Calculated properties

1. O₃Sr₂Zn [Immm]: r²SCAN+D4 calculated max. energy gap near EF 1.458 eV, calculated E_LUMO − E_HOMO 1.458 eV
2. EuCl₂ (europium(II) chloride) [Pnma]: HSE06 calculated max. energy gap near EF 3.269 eV, calculated E_LUMO − E_HOMO 3.269 eV, maximum spin magnetic moment on a single atom 6.936 μB
3. SiTe2, neutral Si vacancy in a sheet, 24-atom cell: PBEsol (remark: doubtful: it relaxed to a cell whose proportions differ from the given one's by over 8%) calculated max. energy gap near EF 0.909 eV, calculated E_LUMO − E_HOMO 0.909 eV
4. In2Ga2P3As [P1], neutral In-on-Ga antisite (site 4 of 4), 32-atom cell: HSE06 calculated max. energy gap near EF 1.243 eV, calculated E_LUMO − E_HOMO 1.243 eV
5. AsGa₄InSb₄ [Cm], neutral gallium-site vacancy (V_Ga) (next to 1 As and 3 Sb), cell size N_atoms = 30: HSE06 (remark: doubtful) calculated max. energy gap near EF 0.381 eV
6. YAlO3 [R-3c], neutral Al-on-Y antisite, 40-atom cell: LDA calculated max. energy gap near EF 4.830 eV, calculated E_LUMO − E_HOMO 4.830 eV
7. ordered Ga₀.₈₇₅Al₀.₁₂₅As [P3m1], selenium incorporated on the arsenic sublattice (Se_As) (site 7 of 8), 4.17% Se doping: HSE06 calculated max. energy gap near EF 1.041 eV, calculated E_LUMO − E_HOMO 0.000 eV
8. rock-salt zinc oxide, vanadium incorporated on the zinc sublattice, 3.7% V doping: PBEsol (remark: doubtful: the moment doesn't fit the electron count, so bands are partly filled on this k-mesh) calculated max. energy gap near EF 0.943 eV, calculated E_LUMO − E_HOMO 0.000 eV [measured: undoped ZnO (P63mc): band gap = 3.44 eV (0 K)]
9. F₆HfMn [Fm-3m]: HSE06 calculated max. energy gap near EF 5.819 eV, calculated E_LUMO − E_HOMO 5.819 eV, maximum spin magnetic moment on a single atom 4.476 μB
10. wurtzite ZnTe [P63mc], Ca substituting for Zn, 1 in 18: GW (G0W0 from r²SCAN) calculated max. energy gap near EF 2.390 eV, calculated E_LUMO − E_HOMO 2.390 eV [measured: ZnTe (P63mc): band gap = 2.3 eV (nanostructure, micro-photoluminescence of single nanowires at room temperature)]
11. ClCsF₆ [R-3]: PBEsol+D3 calculated max. energy gap near EF 3.529 eV, calculated E_LUMO − E_HOMO 3.529 eV
12. Ag₃NaS₂ [Fd-3m]: DSH calculated max. energy gap near EF 2.273 eV, calculated E_LUMO − E_HOMO 2.273 eV
13. SrAg6F8 [R-3], neutral F vacancy (7-fold site), 30-atom cell: HSE06 calculated max. energy gap near EF 1.745 eV, calculated E_LUMO − E_HOMO 0.000 eV
14. GeBi2Te4 [R-3m], Pd substituting for Ge, 1 in 4: HSE06 (remark: doubtful) calculated max. energy gap near EF 0.398 eV [measured: undoped GeBi2Te4 (R-3m): band gap = 0.2 eV (0 K)]
15. CrO₈Rb₃ [I-42m], molybdenum incorporated on the chromium sublattice (Mo_Cr), substituted fraction x = 1/4: HSE06 calculated max. energy gap near EF 3.109 eV, calculated E_LUMO − E_HOMO 3.109 eV, total spin magnetic moment of the cell 4 μB, maximum spin magnetic moment on a single atom 1.240 μB
16. MgGeP₂ (magnesium germanium phosphide) [I-42d], platinum incorporated on the magnesium sublattice (Pt_Mg), substituted fraction x = 1/8: r²SCAN-L calculated max. energy gap near EF 0.644 eV, calculated E_LUMO − E_HOMO 0.260 eV [measured: undoped MgGeP2 (sphalerite, F-43m): band gap = 2.0 eV]
17. As₂Ga₆P₃Sb [Cm], sulfur incorporated on the arsenic sublattice (S_As) (site 2 of 2), substituted fraction x = 1/6: HSE06 calculated max. energy gap near EF 1.065 eV, calculated E_LUMO − E_HOMO 0.000 eV
18. Ge₃N₈Si₂Sn [R-3m], antimony incorporated on the silicon sublattice (Sb_Si), substituted fraction x = 1/4: HSE06 calculated max. energy gap near EF 1.474 eV, calculated E_LUMO − E_HOMO 0.000 eV
19. AsCdSbSn [I2₁2₁2₁]: HSE06 calculated max. energy gap near EF 0.202 eV, calculated E_LUMO − E_HOMO 0.202 eV
20. NbO₅Ta [C2]: r²SCAN+D3(BJ) calculated max. energy gap near EF 3.318 eV, calculated E_LUMO − E_HOMO 3.318 eV
21. alpha-magnesium sesquicarbide: evGW@r²SCAN calculated max. energy gap near EF 3.246 eV, calculated E_LUMO − E_HOMO 3.246 eV
22. Cu₄S₅Se₂Sn₂TeZn₂ [P1], short dopant–dopant distance: HSE06 calculated max. energy gap near EF 1.032 eV, calculated E_LUMO − E_HOMO 1.032 eV, pair interaction energy (negative = attractive) 0.056 eV
23. CsK₂O₈P₂Yb [P-3m1], selenium incorporated on the oxygen sublattice (Se_O) (site 1 of 2), substituted fraction x = 1/16: HSE06 (remark: 4f levels left out) calculated max. energy gap near EF 5.006 eV, calculated E_LUMO − E_HOMO 5.006 eV
24. SrV3O7 [Pmmn], Nb substituting for V (9-fold site), 1 in 12: HSE06 calculated max. energy gap near EF 1.951 eV, calculated E_LUMO − E_HOMO 1.951 eV, total spin magnetic moment of the cell 12 μB, maximum spin magnetic moment on a single atom 0.799 μB
25. ClSbSe [P6₃mc], tellurium incorporated on the selenium sublattice (Te_Se), substituted fraction x = 1/18: DSH calculated max. energy gap near EF 1.668 eV, calculated E_LUMO − E_HOMO 1.668 eV
26. Al₂GeN₄Zn [I-42m], bismuth incorporated on the zinc sublattice (Bi_Zn), substituted fraction x = 1/5: PBEsol calculated max. energy gap near EF 1.452 eV, calculated E_LUMO − E_HOMO 0.000 eV
27. Cl₂PdSe₆ [P2₁/c], neutral selenium-site vacancy (V_Se) (site 3 of 3), cell size N_atoms = 36: MS-B86bl calculated max. energy gap near EF 1.041 eV, calculated E_LUMO − E_HOMO 1.041 eV
28. Mg₂S₇SeZn₆ [P3m1], tellurium incorporated on the sulfur sublattice (Te_S) (site 4 of 7), substituted fraction x = 1/21: DSH calculated max. energy gap near EF 3.488 eV, calculated E_LUMO − E_HOMO 3.488 eV
29. Cr₅KSe₈ [C2/m], neutral native selenium interstitial (Seᵢ), cell size N_atoms = 28: HSE03 calculated max. energy gap near EF 0.409 eV, calculated E_LUMO − E_HOMO 0.409 eV, total spin magnetic moment of the cell 30 μB, maximum spin magnetic moment on a single atom 3.231 μB
30. scandium aluminate perovskite [Pnma]: HISS calculated max. energy gap near EF 7.578 eV, calculated E_LUMO − E_HOMO 7.578 eV
31. Bi₂O₁₀Se₃ [C2/c]: DD-r²SCANH calculated max. energy gap near EF 5.844 eV, calculated E_LUMO − E_HOMO 5.844 eV
32. MoSTe [Pnma], selenium incorporated on the sulfur sublattice (Se_S), substituted fraction x = 1/8: r²SCAN+rVV10 calculated max. energy gap near EF 0.908 eV, calculated E_LUMO − E_HOMO 0.908 eV